Calculated properties

LDA run on Ba2SrCdS4 (Cmmm) finished: mean atomic volume = 27.2 Å^3/atom
HSEsol run on ZrPtCoZn (I-4m2) finished: mean atomic volume = 15.2 Å^3/atom
WC run on Sc2HfTe4 (Cmmm) finished: mean atomic volume = 27.0 Å^3/atom
PET-OMat-S (machine-learned potential) run on Pb5SSe2Te2 (R3m) finished: mean atomic volume = 31.5 Å^3/atom
PET-OMat-S (machine-learned potential) run on ZnGaAsS (R3m) finished: mean atomic volume = 22.1 Å^3/atom
r2SCAN+SOC run on CuAg3 (Pm-3m) finished: mean atomic volume = 15.9 Å^3/atom
r2SCAN run on HgSnSe2 (P4/mmm) finished: mean atomic volume = 25.2 Å^3/atom
r2SCAN run on MgZn3O4 (R-3m), pressure: 2 GPa finished: mean atomic volume = 9.5 Å^3/atom
r2SCAN run on SrCa2LaIr (P4/mmm) finished: mean atomic volume = 37.0 Å^3/atom
r2SCAN+D3(BJ) run on LuZrTi2P2 (I4mm), -0.75% biaxial strain in the (001) plane finished: mean atomic volume = 16.6 Å^3/atom
r2SCAN run on silicon(IV) oxide (SiO2) (P21/c) finished: mean atomic volume = 14.3 Å^3/atom; vs observed: SiO2 (P3221): volume 12.55 Å³/atom (diffraction)
r2SCAN run on InGa2P2As (I-4m2), (001) biaxial strain, ε = +2.4% finished: mean atomic volume = 23.4 Å^3/atom